Computed values

DFT-r2SCAN predicts that Ga2AlPAs2 (I-4m2) (+1.6% biaxial strain in the (001) plane) has a strain normal to the (001) plane of -1.431 %.
DFT-PBEsol gives ScGaSe2O6F2 (Pm) (remark: without LO-TO splitting) a top optical phonon of 865 cm⁻¹.
DFT-r2SCAN predicts that ordered Mg$_{0.25}$Cd$_{0.75}$Se (R3m) has a lowest optical phonon at the zone centre (negative if imaginary) of 28.51 cm⁻¹, a mean electronic relative permittivity of 5.830 and a long-wavelength refractive index (mean over directions) of 2.415.
DFT-r2SCAN gives KTlCu$_{2}$Cl$_{4}$ (I222) a volume of 27 Å³ per atom.
PET-OMAD-S (machine-learned potential) predicts that ordered Ba$_{1.5}$Sr$_{0.5}$Ag$_{2}$Te$_{3}$ (Cm) has a volume of 31 Å³ per atom.
DFT-r2SCAN predicts that PbHg$_{5}$S$_{2}$Te$_{4}$ (P3m1) has a density of 7.314 g/cm³, a mean distance to the nearest neighbour of 2.751 Å, a lattice constant a of 4.490 Å, a lattice constant c of 23.21 Å and a mean distance from the Pb site to its 4 nearest neighbours of 3.140 Å.
BEEF-vdW gives MgTiPd$_{2}$ (Fm-3m) (keeping the MgHfPd$_{2}$ lattice) a lowest optical phonon at the zone centre (negative if imaginary) of 76.79 cm⁻¹.
DFT-PBEsol gives RbPtO$_{6}$I (P312) ((11-20) in-plane biaxial strain of +0.8%) a volume of 17 Å³ per atom.
When Sn2S3 (Pnma) is measured, a = 8.878, b = 3.751, c = 14.02 Å (diffraction, on the paper's own axes) and the density is 4.87 g/cm³ (ottemannite, synthetic). r2SCAN+rVV10 gives ottemannite tin sesquisulfide a lattice constant a of 8.971 Å, a lattice constant b of 3.760 Å, a lattice constant c of 14.08 Å, a density of 4.667 g/cm³, a mean distance to the nearest neighbour of 2.558 Å and a shortest distance from Sn to its first shell of neighbours of 2.509 Å.
DFT-r2SCAN predicts that Ba$_{5}$SrS$_{2}$Se$_{4}$ (C2/m) (remark: doubtful) has a mean electron mass of 0.43 electron masses.
evGW@r2SCAN gives Cs$_{2}$BeO$_{2}$ (I4/mmm) a computed band gap of 5.7 eV.
PET-OMat-S (machine-learned potential) predicts that BeZnTe$_{2}$ (P-4m2) (uniaxially strained by -1.6% along [110]) has a mean lattice thermal conductivity at 300 K of 17.51 W/(m K), a lattice thermal conductivity across the c axis at 300 K of 18.64 W/(m K), a lattice thermal conductivity along the c axis at 300 K of 15.23 W/(m K) and a mean lattice thermal conductivity at 300 K with a single isotope of each element of 19.00 W/(m K).
In experiments on unstrained GeO2 (P42/mnm), the electronic permittivity is 4.1 (in the basal plane). In experiments on unstrained GeO2 (tetragonal, rutile, P42/mnm), the refractive index is 2.05. SOGGA11 gives rutile GeO2 (P42/mnm) (+4.5% shear strain between [001] and [110]) a lowest optical phonon at the zone centre (negative if imaginary) of 160.4 cm⁻¹, a mean electronic relative permittivity of 4.128 and a long-wavelength refractive index (mean over directions) of 2.032.
OFR2 predicts that Ta$_{5}$Pd$_{2}$ (I4/mmm) ((001) in-plane biaxial strain of +1.6%) has a density of states within about 0.2 eV of the Fermi level of 0.866 states/eV per atom, an energy relative to the unstrained cell of 7.349 meV/atom and a mean in-plane stress, positive in tension of 4.066 GPa.
DFT-PBEsol gives NbTi$_{3}$Sb$_{2}$P$_{2}$ (P3m1) a volume of 18 Å³ per atom.
DFT-r2SCAN predicts that RuNiP (P-62m) has a density of states within about 0.2 eV of the Fermi level of 0.737 states/eV per atom.